Computed values

crystal & symmetry & system & method & remark & volume [Å3/atom] & measured \\
\hline
Ge₂HfSi₂Zr & C2 & ε_[001] = -1.5%, uniaxial & PET-MAD-S 1.6 (machine-learned potential) & - & 17.0 & - \\
Ga₂Li₂Sr & I4/mmm & - & DFT-PBEsol & - & 21.4 & - \\
Ga5As4Sb & I-4m2 & - & PET-OMAD-S (machine-learned potential) & - & 23.8 & - \\
CoFe₄ & Fmmm & - & SevenNet-0 (machine-learned potential) & doubtful: it relaxed to a cell whose proportions differ from the given one's by over 8% & 10.7 & - \\
Mo₂NbS₈W & Pmm2 & - & GFN1-xTB (tight binding) & - & 17.1 & - \\
ScGaN2 & Pna21 & - & PET-OMAD-S (machine-learned potential) & - & 12.6 & - \\
Pt₂SSe₃ & P2/m & - & GFN1-xTB (tight binding) & doubtful: this method may have relaxed the cell to another structure than the given one & 18.6 & - \\
BiFe₂LaO₆ & R3 & opposite spins on successive (0001) layers & DFT (LDA) & - & 11.7 & - \\
SnGeS2 & Pmn21 & - & DFT (LDA) & - & 21.0 & - \\
CdMg₂O₆Zn₃ & P3m1 & under biaxial strain of +1% in the (112̄0) plane & PBEsol+D3 & - & 10.1 & - \\
Mo₂ReS₈W & Pmm2 & ε_[100] = +2%, uniaxial & GFN1-xTB (tight binding) & doubtful: it relaxed to a cell whose proportions differ from the given one's by over 8% & 17.6 & - \\
BiBr₆Cs₂Li & P4/mmm & - & PET-OMat-S (machine-learned potential) & - & 39.1 & - \\
Ge₄S₂SeTe & Pm & under biaxial strain of -2% in the (001) plane & rev-vdW-DF2 & - & 22.7 & - \\
moganite (SiO2) & C2/c & +2% uniaxial strain along [001] & DFT-r2SCAN & - & 12.9 & unstrained SiO2 (C2/c): volume = 12.67 Å³/atom (298 K, diffraction) \\
NiPtRu₂ & P4/mmm & ε_[100] = +1.2%, uniaxial & DFT-PBE & - & 13.7 & - \\
Ni₂PdPtSi₄ & Pm & under biaxial strain of +2% in the (001) plane & MACE-MPA-0 (machine-learned potential) & - & 13.9 & - \\